compound	symmetry	method	V/N [Å^3/atom]	lab value
LuGeTaO6	P312	r2SCAN+rVV10	12	-
Y2Se2S	Cmcm	r2SCAN+rVV10	24	-
GaHf2AsTe2	P-4m2	r2SCAN+rVV10	21	-
YbCoGa5	P4/mmm	r²SCAN	17	volume = 16.87 Å³/atom (298 K, diffraction)
Mg7Si3O13	P-43n	r2SCAN+rVV10	12	-
ZnC2	P-6m2	LDA	11	-
LaOs3Si2	P6/mmm	r²SCAN	17	-
Mg2Pd	Pnma	LDA	17	-
LuTaW4	F-43m	r²SCAN	18	-
MgZr2Tl	P4/mmm	r²SCAN	23	-
SrPt2P	P6_222	r²SCAN	20	-
Cu2NbOCl4	C2/m	r2SCAN+D4	19	-
GeSb2Se4	R-3m	r2SCAN+rVV10	26	-
Sc2Zr3S7	C2/m	r²SCAN	20	-
BaPtGe2	Cmcm	r²SCAN	23	-
Cs2Nb3Sn5I	R-3m	r²SCAN	37	-
orthorhombic PrGaO3	-	r²SCAN	12	-
Li2Sr3Hf8N12	R-3m	r²SCAN	12	-
K2BaGe2Te2O12	P-3	vdW-DF-cx	15	-
SrPd3Be2	P6/mmm	r²SCAN	16	-
RbWO2F2	P4/mmm	r2SCAN+rVV10	16	-
ordered V5Ge1.5Si1.5	Fmm2	r2SCAN+rVV10	13	-
La2Al2I	P-6m2	r2SCAN+rVV10	29	La2Al2I (P63/mmc): volume = 29.14 Å³/atom (diffraction)
MnNiCuGe2	Pmma	r²SCAN	14	-
Pm2Pt4P3	I-4m2	r²SCAN	18	-
WO2Cl2	Cc	HSE06+D3	20	-
WNiSi	P3m1	r²SCAN	12	-
SrZn2	P6/mmm	PBEsol	24	SrZn2 (Imma): volume = 24.28 Å³/atom (diffraction)
NaTaO2	P6_3/mmc	HSE06	11	-
Tl5Te3	I4/mcm	r2SCAN+rVV10	32	volume = 31.37 Å³/atom (diffraction)
K2CeF6	P-62m	r2SCAN+rVV10	15	-
Tl4HfTe4	R-3	r2SCAN+rVV10	33	-